rhombohedral BiFeO3 [R3c], at 2 GPa by SCAN -> net magnetization 0.0 Bohr magnetons per atom [experimental value: BiFeO3 (perovskite): saturation moment per atom = 0.01 μB (in a saturating field, 5 K, weak ferromagnetism of canted antiferromagnet, epitaxial film, SQUID magnetometry)]
S4TiV, 2D slab by HSE06 hybrid DFT (remark: doubtful) -> net magnetization 0.2 Bohr magnetons per atom
FeCo4 [C2/m], +3% uniaxial strain along [100], other dimensions held by DFT (PBEsol) -> net magnetization 1.8 Bohr magnetons per atom [experimental value: unstrained Fe0.2Co0.8 (alloy): saturation moment per atom = 1.95 μB]
cubic EuO3Ti, (001) in-plane biaxial strain of +1.5%, no out-of-plane cell relaxation by DFT (PBEsol) -> net magnetization 1.4 Bohr magnetons per atom [experimental value: unstrained EuO3Ti (I4/mcm): saturation moment per atom = 1.386 μB (powder, in a saturating field, 1.3 K, saturation magnetisation above 1.4 T)]
bcc Fe [Im-3m], -1.2% uniaxial strain along [001] by DFT (PBEsol) -> net magnetization 2.1 Bohr magnetons per atom [experimental value: unstrained Fe (bcc, Im-3m): saturation moment per atom = 2.2 μB (0 K)]
HfMnO6Sr2 [P4/mmm, tetragonal], uniaxial strain ∥ [100]: +4.5% by DFT (PBEsol) (remark: not the ground state) -> net magnetization 0.3 Bohr magnetons per atom
BaF11FeTi2 [I4/m, tetragonal] by r2SCAN meta-GGA -> net magnetization 0.3 Bohr magnetons per atom
Ca2FeO6Sb [P21/m, monoclinic], (100) in-plane biaxial strain of +4.5%, no out-of-plane cell relaxation by DFT (PBE) (remark: not the ground state) -> net magnetization 0.5 Bohr magnetons per atom
Al2C4Cr3Ti3 [P3m1, trigonal], in the unit cell of Ti3Nb3Al2C4 by DFT (PBE) -> net magnetization 0.4 Bohr magnetons per atom
HfO8Ti2V [Pmmm, orthorhombic], +3.6% shear, axes [010] and [001] by DFT (PBE) -> net magnetization 0.1 Bohr magnetons per atom
hcp Co [P63/mmc] by revPBE -> net magnetization 1.6 Bohr magnetons per atom [experimental value: saturation moment per atom = 1.715 μB (single crystal, Magnetic balance from -183 degC up)]
Cs2F6NiTl [Fm-3m, cubic], at a pressure of 15 GPa by DFT-LDA -> net magnetization 0.1 Bohr magnetons per atom
Mn2Fe3O8 [Cmce] by r2SCAN meta-GGA -> net magnetization 0.6 Bohr magnetons per atom
CoNi3 [Cmmm, orthorhombic], +2% equibiaxial strain in (001) by r2SCAN meta-GGA -> net magnetization 1.0 Bohr magnetons per atom [experimental value: unstrained CoNi3 (alloy, Fm-3m): saturation moment per atom = 0.9625 μB (magnetic induction)]
GdGe2Y [Amm2, orthorhombic], +1% equibiaxial strain in (100) by DFT (PBEsol) -> net magnetization 1.8 Bohr magnetons per atom
LaTbTe6, 2D slab, +0.8% in-plane biaxial strain by r2SCAN meta-GGA -> net magnetization 0.7 Bohr magnetons per atom
FePd6Au [P4/mmm], +1.5% biaxial strain in the (110) plane, other dimensions held by DFT (PBEsol) -> net magnetization 0.6 Bohr magnetons per atom
FeNiSSe [Pmm2, orthorhombic] by rev-vdW-DF2 -> net magnetization 0.0 Bohr magnetons per atom
CrNaO2 [C2/m, monoclinic], at a pressure of 4 GPa by DFT (PBEsol) -> net magnetization 0.0 Bohr magnetons per atom
AlFe2 [Cmmm, orthorhombic] by DFT (PBE) -> net magnetization 0.0 Bohr magnetons per atom
AlGdO3 [R-3c, rhombohedral], uniaxial strain ∥ [1-100]: +1% by DFT (PBE) -> net magnetization 1.4 Bohr magnetons per atom
CrF4OSr [Fdd2, orthorhombic] by r2SCAN meta-GGA -> net magnetization 0.3 Bohr magnetons per atom
ferberite (FeO4W), ferromagnetic (001) sheets with alternating magnetization by r2SCAN meta-GGA -> net magnetization 0.0 Bohr magnetons per atom
KMnO2Tl [Ama2, orthorhombic] by PBE+U -> net magnetization 0.0 Bohr magnetons per atom